| Compound | Space group | Case | Functional | Remark | Result | measured |
|---|---|---|---|---|---|---|
| V2TaTiC4 | No. 10 | 1 + 1 superlattice | PBE | - | mean distance from Ta to its 6 nearest neighbours 2.184 Å; mean distance from Ti to its 6 nearest neighbours 2.167 Å | - |
| HfSe2 | - | sheet, two layers, parallel, Se over Se | PBE+D3(BJ) | - | ionization potential 6.1 eV | - |
| Ni2SeS | No. 187 | 1 + 1 superlattice | PET-OMat-S (machine-learned potential) | - | bulk modulus 119 GPa | - |
| PtSe2 | - | atomically thin sheet, two layers, turned 180°, Se over Se | HSEsol | - | calculated band gap 1.4 eV | - |
| NiPd | P4/mmm | 3 + 3 superlattice | PBEsol | - | density of states within about 0.4 eV of the Fermi level 1.490 states/eV per atom; spin polarisation near the Fermi level -46.22 %; largest spin moment on one atom 0.705 μB; Drude plasma energy (mean over directions) 5.905 eV; Drude plasma energy (in the basal plane) 6.088 eV; Drude plasma energy (along c) 5.521 eV | - |
| Al3AsSb2 | No. 156 | - | PBE | - | electron effective mass 0.08 m_e | - |
| half-Heusler MgCuSn | - | - | PET-OMat-S (machine-learned potential) | - | volume 20 Å³/atom | volume = 20.09 Å³/atom (diffraction) |
| ZnAl2S4 | - | atomically thin sheet | HSE06 | doubtful | work function 3.2 eV | - |
| ZrTi | No. 187 | 3 + 3 superlattice | PET-OMAD-S (machine-learned potential) | - | volume 20 Å³/atom | - |
| Bi2Te3 | - | atomically thin sheet, two layers, parallel, Te over a deeper Te | LDA | - | electron affinity 4.7 eV | - |
| MgVAsP | No. 164 | 4 + 4 superlattice | r2SCAN | - | magnetic moment 0.2 μB/atom | - |
| BaSrTi2O6 | Pmm2 | 2 + 2 superlattice | rigid-ion Morse (force field) | doubtful | volume 12 Å³/atom | - |
| PtSSe | - | atomically thin sheet, two layers, turned 180°, Se over Se | PBE+D3(BJ) | doubtful | ionization potential 5.8 eV | - |
| SiGe | No. 187 | - | GFN1-xTB (tight binding) | - | volume 23 Å³/atom | - |
| SnZnTe2 | - | atomically thin sheet, two layers, turned 180°, Te over Te | PBE+D3(BJ) | - | calculated smallest direct gap 0.632 eV | - |
| TaVNb2As2P2 | No. 31 | 2 + 2 superlattice | PET-OMAD-S (machine-learned potential) | - | formation energy -0.8 eV/atom | - |
| TiNbCrN3 | P-3m1 | - | LDA | - | volume 9 Å³/atom | - |
| AlIn2GaN4 | No. 8 | 1 + 1 superlattice | PBE | - | density 5.886 g/cm³; mean distance to the nearest neighbour 1.993 Å; lattice constant a 12.37 Å; lattice constant b 3.360 Å; lattice constant c 5.869 Å; β of the conventional cell 117.9 ° | - |
| Cs2HgPbF6 | P4/mmm | 2 + 2 superlattice | SevenNet-l3i5 (machine-learned potential) | - | volume 22 Å³/atom | - |
| BiSbTe3 | - | sheet, two layers, turned 180°, Te over a deeper Te | PET-MAD-S 1.6+D3(BJ) (machine-learned potential) | - | binding energy of the two layers 0.315 J/m² | - |
| CdCl2 | - | atomically thin sheet, two layers, turned 180°, Cl over Cl | LDA | - | binding energy of the two layers 0.103 J/m² | - |
| Bi2Se3 | - | atomically thin sheet, two layers, parallel, Se over Bi | HSE06 | - | electron affinity 4.9 eV | - |
| AlGaP2 | No. 115 | 1 + 1 superlattice | PBE | - | hole mass (harmonic mean over directions) 0.286 m_e | - |
| Cd2MgN2 | No. 139 | - | TPSS | - | density of states within about 0.4 eV of the Fermi level 0.242 states/eV per atom | - |
| CdMnS2 | No. 156 | - | PBE | - | formation energy -0.6 eV/atom | - |
| MoS2 | - | atomically thin sheet, two layers, turned 180°, S over a hollow | LDA | - | ionization potential 5.6 eV | - |
| HfZrAlAsTe2 | No. 115 | 2 + 2 superlattice | PET-OMat-S (machine-learned potential) | - | bulk modulus 84 GPa | - |
| Sr2CuO2Br | No. 166 | - | PBE+D3(BJ) | doubtful: it includes the strain energy of another functional's geometry | formation energy -2.2 eV/atom | - |
| Zr2TaNbN4 | No. 11 | 2 + 2 superlattice | PBEsol | - | calculated band gap 0.0 eV | - |
| Ga3Sb2As | P-4m2 | - | PBEsol+D3(BJ) | - | formation energy -0.1 eV/atom | - |
| Ru2ZnSn | No. 123 | - | optB88-vdW | - | volume 16 Å³/atom | - |
| KTlOSe | No. 25 | - | PBE+D3 | - | density of states within about 0.4 eV of the Fermi level 0.272 states/eV per atom | - |